| Formula | Space group | System | Functional | Calculated band gap [eV] | lab value |
|---|---|---|---|---|---|
| HfTiTa2Cr2 | C2/m, No. 12 | - | r²SCAN | 0.00 | - |
| Ge2TeS3 | C2, No. 5 | - | HSE06 | 2.64 | - |
| Mg5Zn | P4/mmm | (110) surface, 6.7 Å film | HSE06 | 0.00 | - |
| β-TeO3(10-10) slab | - | t_film = 5.7 Å | HSE06 | 2.52 | bulk TeO3 (R-3c): optical gap = 3.1 eV (at an unstated temperature, by diffuse reflectance) |
| CsRbSr2Sb2 | P4mm | - | HSE06 | 1.71 | - |
| Sc4N2Se3(010) slab | C2/m, No. 12 | t_film = 5.5 Å | r²SCAN | 0.83 | - |
| VAu(010) slab | P2_1/m, No. 11 | t_film = 5.5 Å | HSE06 | 0.00 | - |
| BaCaHgBi2(010) slab | Cmc2_1, No. 36 | t_film = 9.3 Å | HSE06 | 0.39 | - |
| LaScPt2Zn(100) slab | I-4m2, No. 119 | t_film = 8.1 Å | HSEsol | 0.00 | - |
| Zr3GeO | Cmcm | (110) surface, 13.4 Å film | HSE06 | 0.00 | - |
| MgSc3In2 | - | (10-10) film, approx. thickness: 9 Å, orientation: {211} (parent cubic basis), substitution: Pb for outermost In | HSE06 | 0.00 | - |
| Y5Au4Al(101) slab | P4/mmm, No. 123 | t_film = 7.0 Å | HSE06 | 0.00 | - |
| BiAlTe3(010) slab | P2_1/m, No. 11 | t_film = 16.6 Å | HSE06 | 1.49 | - |
| La5PSe4(110) slab | I4/mmm, No. 139 | t_film = 9.0 Å | PBEsol | 0.00 | - |
| In3PAs2 | I-4m2 | (100) surface, 4.3 Å film | r²SCAN | 1.81 | bulk In3PAs2 (alloy, F-43m): band gap = 0.7 eV (0 K, transmission edge and photoluminescence) |
| BaZnOS(100) slab | Pca2_1, No. 29 | t_film = 12.5 Å | HSE06 | 3.16 | bulk BaZnOS (Cmcm): optical gap = 3.9 eV (give or take 0.3, at an unstated temperature, by diffuse-reflectance spectroscopy) |
| Mn2FeGe | - | (110) film, around 8 Å in thickness | HSE06 | 0.00 | - |
| SrCo2PAs(100) slab | I4mm, No. 107 | t_film = 5.7 Å | HSE06 | 0.00 | - |
| YCu4Al2(101) slab | I4/mmm, No. 139 | t_film = 7.9 Å | LDA | 0.00 | - |
| AlIn4P3Sb2 | Imm2, No. 44 | - | PBEsol | 0.00 | - |
| BaSrAu4 | - | (100) film, film thickness ca. 7 Å, Miller–Bravais indices {11-20} in the hexagonal parent, Cu substitution at the outermost Au positions | r²SCAN | 0.00 | - |
| GdRhSi | Pnma, No. 62 | - | HISS | 0.00 | - |
| Ta3Mo4(0001) slab | R-3m, No. 166 | t_film = 19.5 Å | SCAN+rVV10 | 0.00 | - |
| MgRh3In2(10-10) slab | P-3m1, No. 164 | t_film = 7.7 Å | HSE06 | 0.00 | - |